Calculated properties

* stannite Cu2SiTe4Zn (I-42m, #121), temperature: 300: r2SCAN lattice contribution to the thermal conductivity at room temperature, maximized over direction (Boltzmann equation, r2SCAN functional) 9.22 W/m·K, direction-averaged phonon thermal conductivity of the isotopically pure crystal at room temperature from the Boltzmann transport equation with r2SCAN 8.81 W/m·K, 4-phonon to total scattering rate ratio for heat-carrying modes (phonon BTE, r2SCAN, 300 K) 15.5 %, MFP below which phonons contribute 50% of κ_lat at room temperature (r²SCAN, BTE) 142.4 nm, lattice thermal conductivity κ_a at room temperature from r2SCAN BTE calculations 9.22 W/m·K, BTE-calculated b-direction phonon thermal conductivity κ_ph at room temperature in r2SCAN 9.22 W/m·K
* hexagonal dysprosium oxide: Boltzmann equation in r²SCAN wave-like tunneling fraction of the lattice thermal conductivity at room temperature from the Boltzmann transport equation with r2SCAN 4.93 %, κ_L,max/κ_L,min at room temperature (r2SCAN, BTE) 1.06, lattice thermal conductivity along the least conductive direction at room temperature (BTE, r2SCAN) 5.61 W/m·K, mean relative spectral width of the phonon modes at room temperature from Boltzmann transport theory at the r²SCAN level 2.95 %, average κ_L (r2SCAN, 300 K) 5.9 W/m·K
* monoclinic AgBa2Hf4LaO12 (Pm, #6): r2SCAN total magnetic moment per atom 0.00 Bohr magnetons per atom
* tetragonal AlNOZn (I4_1md, #109), (110) surface: r2SCAN surface energy 0.97 J/m²
* tetragonal germanium dioxide, temperature: 300, grain: 5: r2SCAN lattice contribution to the thermal conductivity at room temperature, maximized over direction (Boltzmann equation, r2SCAN functional) 62.23 W/m·K, direction-averaged phonon thermal conductivity of the isotopically pure crystal at room temperature from the Boltzmann transport equation with r2SCAN 49.36 W/m·K, 4-phonon to total scattering rate ratio for heat-carrying modes (phonon BTE, r2SCAN, 300 K) 2.4 %, MFP below which phonons contribute 50% of κ_lat at room temperature (r²SCAN, BTE) 61.9 nm, lattice thermal conductivity κ_a at room temperature from r2SCAN BTE calculations 39.05 W/m·K, BTE-calculated b-direction phonon thermal conductivity κ_ph at room temperature in r2SCAN 39.05 W/m·K [observed: GeO2 (P42/mnm): thermal conductivity = 52.9 W/(m K) (film, 1100 nm, along c, 300 K, time-domain thermoreflectance)]
* cubic PtSSn (P2_13, #198), carriers: both: PBEsol, with HSE06's band energies μ_p along the axis of maximum hole mobility, from full matrix elements 310 cm²/Vs, hole mobility weighted by the density-of-states effective mass to the power 3/2 440 cm²/Vs, momentum relaxation time τ_m for holes 65 fs, absolute value of the Seebeck coefficient S at p = 10¹⁸ cm⁻³ (p-type, same model) 480 μV K⁻¹, percentage of hole resistivity due to acoustic phonon scattering (rounded to the nearest 5%) 5 %, m*_DOS,h (HSE06 bands) 1.25 m₀
* monoclinic B4Ba5F2O10 (C2/c, #15): r²SCAN, of the electrons alone, at long wavelengths linear birefringence 0.023, real part of the refractive index 1.711
* orthorhombic O5Rb3Re (P2_12_12_1, #19): r2SCAN enthalpy of formation -1.91 eV atom⁻¹